crystal; symmetry; system; method; remark; computed band gap [eV]; experimental value
ScBC; P63/mmc; -; HSE06; -; 0.00; -
YNi2Zn; P63/mmc; -; LDA; -; 0.00; -
ordered RbBr0.75I0.25; Cmmm; -; GGA-PBEsol; -; 3.86; -
Mg4SbPN6; Cm; -; r²SCAN; -; 2.67; -
RuPdGa2; Fm-3m; -; SCAN; -; 0.00; -
GaAlTe3; Cmc21; -; HSE06+D3(BJ); -; 1.14; -
InSbS2Se; P21/m; -; rSCAN; -; 1.34; -
black orthorhombic caesium lead iodide; -; (001) in-plane biaxial strain of -1%; HSE06; -; 3.27; -
LiGaH; R-3m; -; LDA; -; 0.35; -
KAgPbF6; P312; -; GGA-PBEsol; -; 0.93; -
ZnAlBiS; R3m; -; HSE06; -; 0.00; -
plutonium(III) chloride (PuCl3); P63/m; -; HSE06; doubtful; 0.00; -
ordered Ga0.25Al0.75As0.75Sb0.25; P3m1; -; GGA-PBEsol; doubtful: the gap is so narrow that the bands may be crossed or inverted; 0.12; -
CsMgAuSe2; Cmme; on the lattice of CsMgAuTe2; HSE06; -; 2.80; -
Ba2LaTaO6; R-3; (10-10) in-plane biaxial strain of -2.4%; GGA-PBEsol; -; 3.55; -
cuprous aluminum chloride (CuAlCl4); I-4; -; Hartree-Fock; -; 13.00; CuAlCl4 (P-42c): optical gap = 4.3 eV (powder, diffuse reflectance edge)
Pb2CdSnTe4; P4mm; -1.6% biaxial strain in the (110) plane; HSE06; -; 0.00; -
aluminium monotelluride (AlTe); Fm-3m; +0.75% [001] uniaxial strain; LDA+SOC; -; 0.00; -
PdAlTe4; C2/m; (001) in-plane biaxial strain of -2.4%; HSE06; -; 0.00; -
KTlInBr3; Imm2; -; rev-vdW-DF2; -; 2.33; -
GaPSe4; P-42c; at p = 1.5 GPa; GLLB-SC; -; 2.50; -
Nb2V2C3; R3m; -; HSE06; -; 0.00; -
LuMoO4Cl; P-1; -; DSH+SOC; -; 5.45; -
double perovskite Ba2ScTaO6; Fm-3m; -; HSE06; -; 4.66; band gap = 4.66 eV (powder, diffuse reflectance)